Computed values

K₅C₂N₇ in No. 139 by DFT-HSE06 => calculated VBM–CBM gap 3.89 eV
HfGeTe₄ in No. 36 by r²SCAN+rVV10 => calculated VBM–CBM gap 0.49 eV [experimental value: band gap 0.6 eV (UV-vis-NIR absorption)]
BaSbClF6 in R3m by DFT-HSE06 => calculated VBM–CBM gap 4.26 eV
TiGe₂TeF₆ in No. 1, treated as non-magnetic by r²SCAN+D4 => calculated VBM–CBM gap 0.79 eV
ScAl3O6 in P1 by DFT-r2SCAN => calculated VBM–CBM gap 4.95 eV
CsAg3Se2 in C2/m by DFT-HSE06 => calculated VBM–CBM gap 0.98 eV
MgCaNH in No. 156 by DFT-HSE06 => calculated VBM–CBM gap 3.52 eV
BiAgAs₂S₆ in No. 149 by DFT-HSE06 => calculated VBM–CBM gap 2.34 eV
Ba₃Ge₄Te in No. 140 by DFT-HSE06 => calculated VBM–CBM gap 0.99 eV
Pd₃TlO₄ in No. 225 by DFT-HSE06 => calculated VBM–CBM gap 2.64 eV
CsTa(PO4)2 in P21/m by DFT-HSE06 => calculated VBM–CBM gap 4.63 eV
ZnCd₂TeO₆ in No. 14 by r²SCAN+rVV10 => calculated VBM–CBM gap 1.75 eV